First-principles data

| compound | symmetry | system | method | calculated minimum direct energy gap [eV] | experiment |
|---|---|---|---|---|---|
| BrF2K | P63/mmc, hexagonal | - | evGW@r²SCAN | 7.943 | - |
| ordered Cd0.5Zn0.5Se0.5Te0.5 | P3m1, trigonal | - | GGA-PBEsol | 0.162 | - |
| potassium thorium copper sulfide (K2ThCu2S4) | C2/m, monoclinic | at 1.5 gigapascals | HSE | 2.014 | K2ThCu2S4 (C2/m) at ambient pressure: band gap 2.17 eV (optical measurement) |
| MgTiO3 | C2/m | - | DFT-LDA | 3.859 | MgTiO3 (R-3): band gap 3.7 eV (298 K) |